Calculated properties

Task: estimate the DFT (r2SCAN) result for Ce3Sn5(1 1 0) (Cmcm, No. 63).
Answer: work function 3.73 eV

Q: What does DFT (r2SCAN) give for Li2Cu3(1 0 1) (I4/mmm, No. 139)?
A: The work function is 3.37 eV.

Task: estimate the DFT (r2SCAN) result for Fe4Zn(10-10) (R-3m, No. 166).
Answer: work function 4.16 eV

Q: What does r²SCAN+rVV10 give for Ta3Si2(2 0 1) (P4/mbm, No. 127)?
A: The work function is 4.57 eV.

Task: estimate the DFT (r2SCAN) result for the (010) surface of Fe8Al2Si (C2/m).
Answer: work function 4.70 eV

Q: What does DFT (r2SCAN) give for Ca2Au3Ga2(1 1 2) (Cmcm, No. 63)?
A: The work function is 3.60 eV.

Q: What does DFT (r2SCAN) give for Ho2Pt2Cd3(1 0 1) (Cmmm, No. 65)?
A: The work function is 3.81 eV.

Q: What does DFT (r2SCAN) give for Zr2Ni2Cu(1 1 2) (Immm, No. 71) (without spin polarization)?
A: The work function is 3.94 eV.

Task: estimate the DFT (r2SCAN) result for ZrNbN(1 1 1) (P4/nmm, No. 129).
Answer: work function 2.98 eV

Q: What does DFT (r2SCAN) give for copper(1 0 0)?
A: The work function is 4.56 eV.
In the lab, it shows a work function of 4.65 eV (fcc, (100) face, UPS).

Q: What does DFT (r2SCAN) give for HfNb2Mo(3 1 0) (Fm-3m, No. 225)?
A: The work function is 3.60 eV.

Task: estimate the DFT (r2SCAN) result for YAgSb2(1 0 3) (P4/nmm, No. 129).
Answer: work function 4.29 eV